{"compound": "Ruddlesden-Popper Ba2ZrO4", "space_group": "I4/mmm", "system": "-1% uniaxial strain along [100]", "method": "rigid-ion Morse (force field)", "V/N [Å^3/atom]": 16.9, "lab value": "unstrained Ba2ZrO4 (I4/mmm): volume = 17.16 Å³/atom (diffraction)"}
{"compound": "Ni5Ta", "space_group": "Cmmm, No. 65", "system": "-1.5% biaxial strain parallel to (001)", "method": "PET-OMat-S (machine-learned potential)", "V/N [Å^3/atom]": 11.6}